* LaLuO3 (P3m1), -2% biaxial strain in the (0001) plane: r²SCAN average volume per atom 14.3 Å^3/atom
* Mg₃Sb₂ (Pn3̄m): GGA-PBEsol average volume per atom 28.9 Å^3/atom [observed: Mg3Sb2 (P-3m1): volume 26.18 Å³/atom (diffraction)]
* CdZnSe2 (P3m1): PET-OMAD-S (machine-learned potential) average volume per atom 25.2 Å^3/atom
* ordered PbSe₀.₅Te₀.₅ (P2/m), P2/m-type ordering: GFN1-xTB (tight binding) average volume per atom 28.0 Å^3/atom
* La₂O₂Se (P3̄m1), under biaxial strain of -2% in the (0001) plane: PET-OMat-S (machine-learned potential) average volume per atom 20.4 Å^3/atom [observed: unstrained La2O2Se (P-3m1): volume 20.44 Å³/atom (diffraction)]
* Y₆InAlN₈ (C2/m), uniaxially strained by +1.5% along [100]: GGA-PBEsol average volume per atom 13.5 Å^3/atom
* LuFe₂O₄ (C2/m), under biaxial strain of -1% in the (001) plane: GGA-PBE average volume per atom 12.1 Å^3/atom [observed: unstrained LuFe2O4 (R-3m): volume 12.34 Å³/atom (diffraction)]
* C40 MoSi₂: GGA-PBE average volume per atom 13.5 Å^3/atom [observed: MoSi2 (I4/mmm): volume 13.42 Å³/atom (diffraction)]
* HfZr3S8 (Pm): GGA-PBE average volume per atom 20.6 Å^3/atom
* ordered Mg₀.₅Zn₀.₅O (Cm): rigid-ion Morse (force field) average volume per atom 11.8 Å^3/atom
* GaSc₂BN₄ (Pm): LDA average volume per atom 10.1 Å^3/atom
* Ti (Im3̄m): r²SCAN average volume per atom 17.2 Å^3/atom [observed: volume 17.68 Å³/atom (298 K, diffraction)]
* MnFeCo₃Ni₃ (P4̄m2), 12 GPa: MACE-MPA-0 (machine-learned potential) average volume per atom 10.7 Å^3/atom
* ordered Mo₀.₇₅W₀.₂₅S₂ (Imm2), under biaxial strain of +1% in the (010) plane: PBE+D3(BJ) average volume per atom 17.6 Å^3/atom
* Co₂NiIn₃ (P3̄m1): PET-OMat-S (machine-learned potential) average volume per atom 15.4 Å^3/atom
* Pd (Fm-3m): LDA average volume per atom 14.2 Å^3/atom [observed: volume 14.71 Å³/atom (diffraction)]
* ordered Ga₀.₇₅Al₀.₂₅Sb (R3m), uniaxially strained by +1% along [0001]: GGA-PBE average volume per atom 30.3 Å^3/atom
* La₂TiFeO₆ (Fm3̄m): GGA-PBEsol average volume per atom 11.9 Å^3/atom
* YSc3InN5 (Imm2), at 15 GPa: r²SCAN average volume per atom 11.6 Å^3/atom
* LaAlGe (I41md): vdW-DF-cx average volume per atom 23.2 Å^3/atom [observed: volume 23.23 Å³/atom (diffraction)]
* WGeSi (I4mm): GGA-PBEsol average volume per atom 14.1 Å^3/atom
* anhydrite (CaSO₄) (Cmcm), under biaxial strain of -0.8% in the (001) plane: GGA-PBEsol average volume per atom 12.4 Å^3/atom [observed: unstrained CaSO4 (Cmcm): volume 12.73 Å³/atom (diffraction)]
* TiPtS₄ (P2/m): PBE+D3(BJ) average volume per atom 18.2 Å^3/atom
* ZrGeSi (Fdd2), 1.5 GPa: GGA-PBE average volume per atom 17.2 Å^3/atom